Computed values

At the r2SCAN level, SiSn (F-43m) shows a shear modulus (Hill average) of 42.37 GPa, a Young's modulus (Hill average) of 104.0 GPa, an elastic constant C11 of 104.8 GPa, an elastic constant C12 of 43.09 GPa, an elastic constant C44 of 52.42 GPa and a Poisson's ratio (Hill average) of 0.228.

According to HSE06@PBE, the (010) surface of In2GaAlN4 (Cm) (5.0 Å film) has a computed band gap of 1.59 eV.

At the SCAN level, the (11-20) surface plane of hexagonal-diamond Ge (P63/mmc, #194) (d_slab = 16.2 Å, hydrogen termination) (remark: doubtful: it includes the strain energy of another functional's geometry) shows a surface energy relative to the bulk and H2 molecules of 0.389 J/m².

At the PBE level, a neutral titanium vacancy defect (site 1 of 7) in ordered Hf0.125Ti0.875Si (Pm, #6) (32-atom supercell) shows a density of states within about 0.4 eV of the Fermi level of 0.480 states/eV per atom.

At the HSEsol level, the (110) surface plane of zinc blende Si0.5Ge0.5 (d_slab = 9.8 Å, hydrogen termination) shows an electron affinity of 3.30 eV.

As measured, HfN (Fm-3m) has a volume of 11.53 Å³/atom (diffraction). At the PBE level, delta-HfN shows a volume of 11.5 Å³ per atom.

Experimentally, undoped Cu3TaS4 (P-43m) has an optical gap of 2.7 eV (at an unstated temperature, by optical absorption). At the r2SCAN level, sulfur-site arsenic in sulvanite-type Cu3TaS4 (P-43m, #215) (doped with 25% arsenic) shows a computed widest gap near the Fermi level of 1.791 eV and a computed gap between filled and empty levels of 0.000 eV.

According to rev-vdW-DF2, a neutral tin-on-magnesium antisite defect in Mg1 O4 Sn3 (I4mm, #107) (32-atom supercell, elemental reference states) has a formation energy of 1.93 eV.

At the HSE06@PBE level, the (010) surface plane of ordered Ga0.6Al0.4P (Cm, #8) (d_slab = 5.7 Å) shows an electron affinity of 4.86 eV.

According to AM05, hafnium-site tungsten in C1 Hf2 N1 (R-3m, #166) (1/14 substitution) has a density of states within about 0.4 eV of the Fermi level of 0.212 states/eV per atom.

At the LDA level, Al2 N2 Sc3 Ta3 (Amm2, #38) (remark: doubtful: it includes the strain energy of another functional's geometry) shows a formation energy of -0.96 eV per atom.

According to PBE, the (10-10) surface of 4H-SiC (P63mc) (10.7 Å film, hydrogen-capped) has an ionization potential of 4.99 eV.

At the PBEsol level, the (110) surface plane of Co1 Cu1 Ni1 (I4mm, #107) (d_slab = 7.1 Å) (remark: doubtful: it includes the strain energy of another functional's geometry) shows a surface energy of 2.71 J/m².

According to LDA, the (11-20) surface plane of Co1 Lu1 Se1 Te1 (P3m1, #156) (d_slab = 7.5 Å) has a density of states within about 0.2 eV of the Fermi level of 0.982 states/eV per atom.

According to PET-OMat-S+D3(BJ) (machine-learned potential), a free-standing 2D crystal of ordered Mg0.5Zn0.5Cl2 (C2/m, #12) (1 layer thick) has a cleavage energy of 0.20 J/m².

At the PBE level, a neutral Li interstitial in LiHS (Ama2) (48-atom cell, from the pure elements) (remark: doubtful: it includes the strain energy of another functional's geometry) shows a formation energy of 0.99 eV.